Calculated properties

| Crystal | Symmetry | System | experimental value | Functional | Remark | Result |
|---|---|---|---|---|---|---|
| GeBiSbTe4 | - | sheet, +1.5% uniaxial strain along a shortest lattice vector | - | PBE | - | electron affinity χ 4.32 eV |
| CrAlO2Cl2 | Pmm2 | +3% uniaxial strain along [010] | - | LDA (VWN) | - | largest atomic spin magnetic moment 2.578 μ_B |
| Hg<sub>3</sub>S<sub>2</sub>Se | I-4m2 | - | - | PET-MAD-S 1.6 (machine-learned potential) | without LO-TO splitting | ω<sub>max</sub>(Γ) 239 cm⁻¹ |
| Al<sub>2</sub>Ni<sub>3</sub> | P4/mmm | - | - | PET-OMat-S (machine-learned potential) | - | mean atomic volume 11.8 A^3/atom |
| bcc W | - | - | shear modulus = 157 GPa (polycrystal, 298 K), Young's modulus = 411 GPa (fiber), C11 = 522.39 GPa (cubic, single crystal, 297 K), C12 = 207 GPa (single crystal) | LDA | - | density of states within about 0.2 eV of the Fermi energy 0.470 states/eV per atom; average electron speed at the Fermi level 8.513 10⁵ m/s; Voigt–Reuss–Hill shear modulus 165.1 GPa; Hill Young's modulus E<sub>H</sub> 427.7 GPa; C<sub>11</sub> 586.7 GPa; C<sub>12</sub> 229.3 GPa |
| Ba2VSbO6 | P4/mmm | - | - | PBE | - | density of states within about 0.2 eV of the Fermi energy 0.270 states/eV per atom; spin polarisation in the vicinity of the Fermi level 80.08 %; largest atomic spin magnetic moment 1.253 μ_B |
| Ti<sub>2</sub>ZrPb<sub>3</sub>O<sub>9</sub> | P4mm | - | - | PBEsol | - | ΔH<sub>f</sub> -2.46 eV/atom |
| MoW<sub>2</sub>TiS<sub>8</sub> | P3m1 | -3% strain applied along the [11-20] axis | - | GFN1-xTB (tight binding) | doubtful: so small a gap may close between the k-points | theoretical electronic band gap 0.06 eV |
| SrScCu10 | P6/mmm | - | - | SevenNet-0 (machine-learned potential) | without LO-TO splitting | ω<sub>max</sub>(Γ) 296 cm⁻¹ |
| AgCuSn2 | Pmm2 | on the lattice of AgCuAl2 | - | LDA (VWN) | - | density of states within about 0.2 eV of the Fermi energy 0.329 states/eV per atom; average electron speed at the Fermi level 10.52 10⁵ m/s |
| SnGeSe<sub>2</sub> | - | free-standing 2D crystal, -1% uniaxial strain along the shortest lattice vector | - | LDA | doubtful: the k-points may have missed a band edge, or a crossing of bands | theoretical smallest valence-to-conduction band gap at the same k-point 1.204 eV |
| Ga<sub>4</sub>NP<sub>3</sub> | P-4m2 | +4.5% [100]/[001] shear strain | - | PBE | - | hole eff. mass (directional harmonic avg.) 0.180 mₑ; energy difference ΔE with respect to the unstrained lattice 8.059 meV/atom; σ<sub>shear</sub> 3.134 GPa |
| MoWS<sub>4</sub> | - | free-standing 2D crystal, uniaxial Δa/a<sub>0</sub> = +1.5% at fixed transverse dimensions, with a the shortest lattice vector | - | SCAN | - | E<sub>vac</sub> − E<sub>VBM</sub> 6.05 eV |
| MoWTe<sub>4</sub> | P-6m2 | - | - | optB88-vdW | - | Voigt–Reuss–Hill shear modulus 25.05 GPa; Hill Young's modulus E<sub>H</sub> 61.42 GPa; C<sub>11</sub> 119.8 GPa; C<sub>12</sub> 32.60 GPa; C<sub>13</sub> 11.23 GPa |
| β-InSe | P6<sub>3</sub>/mmc | at 0.5 GPa | InSe (P63/mmc) at ambient pressure: highest zone-centre phonon = 227 cm⁻¹ (micro-Raman at room temperature) | MACE-MPA-0+D3(BJ) (machine-learned potential) | without LO-TO splitting | ω<sub>max</sub>(Γ) 224 cm⁻¹ |
| ReNb<sub>2</sub>WS<sub>8</sub> | P-6m2 | - | - | GFN1-xTB (tight binding) | - | theoretical electronic band gap 0.00 eV |